DFT results

Experimentally, ScS (Fm-3m) has a = 5.192 Å (Guinier powder X-ray diffraction) and a density of 3.59 g/cm³ (pycnometry). We ran PBEsol on rock-salt ScS (space group Fm-3m) and found that its lattice constant a is 5.145 Å, its density is 3.756 g/cm³ and its mean distance to the nearest neighbour is 2.573 Å.
When tetragonal ordered Hf0.5Zr0.5O2 (space group P-4m2, no. 115) (uniaxial strain ε = -1.5% along [001]) is calculated with PBE, the lattice constant a is 3.614 Å, the lattice constant c is 5.168 Å, the density is 8.211 g/cm³, the mean distance to the nearest neighbour is 2.083 Å, the shortest distance from Zr to its first shell of neighbours is 2.084 Å and the longest distance from Zr to its first shell of neighbours is 2.084 Å.
We ran r2SCAN on orthorhombic ordered Ta0.5Nb0.5MoAl6 (space group Pmmm, no. 47) (uniaxial strain ε = -2.4% along [100]) and found that its lattice constant a is 3.701 Å, its lattice constant b is 7.763 Å, its lattice constant c is 8.435 Å, its density is 5.410 g/cm³, its mean distance to the nearest neighbour is 2.670 Å and its shortest distance from Mo to its first shell of neighbours is 2.608 Å.
We ran r2SCAN on orthorhombic SnHgSeTe (space group Pmm2, no. 25) (uniaxial strain ε = +4.5% along [010]) and found that its lattice constant a is 4.410 Å, its lattice constant b is 6.029 Å, its lattice constant c is 4.435 Å, its density is 7.404 g/cm³, its mean distance to the nearest neighbour is 2.867 Å and its longest distance from Se to its first shell of neighbours is 3.015 Å.
We ran rVV10 on trigonal In8WSSe6 (space group P3m1, no. 156) and found that its lattice constant a is 4.058 Å, its lattice constant c is 32.97 Å, its density is 5.681 g/cm³ and its mean distance to the nearest neighbour is 2.680 Å.
We ran r2SCAN on monoclinic YAl3O6 (space group C2/m, no. 12) and found that its lattice constant a is 10.68 Å, its lattice constant b is 3.255 Å, its lattice constant c is 6.862 Å, its density is 3.889 g/cm³, its mean distance to the nearest neighbour is 1.830 Å and its β of the conventional cell is 107.8 °.
Experiment gives CuGaO2 (R-3m) a density of 6.034 g/cm³ (X-ray). We ran PBEsol on 2H-CuGaO2 and found that its lattice constant a is 2.974 Å, its lattice constant c is 11.43 Å, its density is 6.270 g/cm³ and its mean distance to the nearest neighbour is 1.882 Å.
Measurements on ZnV2O6 (C2) at ambient pressure find a density of 4350 kg/m³. Measurements on ZnV2O6 (monoclinic ambient phase, C2/m) find a = 9.265, b = 3.524, c = 6.589 Å (300 K, powder XRD, on the paper's own axes). We ran r2SCAN on brannerite-type ZnV2O6 (under 6 GPa pressure) and found that its lattice constant a is 9.125 Å, its lattice constant b is 3.482 Å, its lattice constant c is 6.415 Å, its density is 4.676 g/cm³, its mean distance to the nearest neighbour is 1.740 Å and its shortest distance from O to its first shell of neighbours is 1.669 Å.
We ran PBE+U on Ba3Sr2Mn5O14 (space group P-3m1) and found that its lattice constant a is 5.738 Å and its lattice constant c is 12.04 Å.
We ran r2SCAN on trigonal ZrTiVN3 (space group P3m1, no. 156) and found that its lattice constant a is 3.067 Å, its lattice constant c is 7.421 Å, its density is 6.372 g/cm³, its mean distance to the nearest neighbour is 2.136 Å, its shortest distance from N to its first shell of neighbours is 2.103 Å and its longest distance from N to its first shell of neighbours is 2.252 Å.
We ran rev-vdW-DF2 on hexagonal Ga2PCl (space group P-6m2, no. 187) and found that its lattice constant a is 3.853 Å, its lattice constant c is 17.93 Å, its density is 2.966 g/cm³ and its mean distance to the nearest neighbour is 2.475 Å.
When luzonite-type In0.25Ga0.75N is calculated with PBE, the lattice constant a is 4.671 Å, the density is 6.193 g/cm³ and the mean distance to the nearest neighbour is 2.006 Å.